DFT results

formula; space group; case; method; remark; volume [Å³/atom]; expt.
Rb2MnV4O13; I4mm; -; PBE+U; -; 17.7; -
alpha-quartz silicon(IV) oxide; P3121; -; MACE-MPA-0 (machine-learned potential); -; 13.4; volume = 13.03 Å³/atom (diffraction)
gamma-tritin tetranitride; -; -; DFT (PBE); -; 13.6; -
orthorhombic Pb4SSe2Te; Pmm2; under 4.5 GPa; DFT (PBEsol); -; 26.9; -
rhombohedral ZrWSiN; R3m; under 5 GPa; PET-MAD-S 1.6 (machine-learned potential); doubtful: it relaxed to a cell whose proportions differ from the given one's by over 8%; 13.5; -
trigonal Hg8S3Se3Te2; P3m1; -; PET-OMat-S (machine-learned potential); -; 30.9; -
AlB2-type holmium diboride; -; -1% equibiaxial strain in (0001); PBE+U; -; 11.8; unstrained HoB2 (P6/mmm): volume = 11.85 Å³/atom (diffraction)
monoclinic zirconium(IV) oxide; C2/m; -; DFT (PBE); -; 15.1; ZrO2 (P21/c): volume = 11.73 Å³/atom (298 K, diffraction)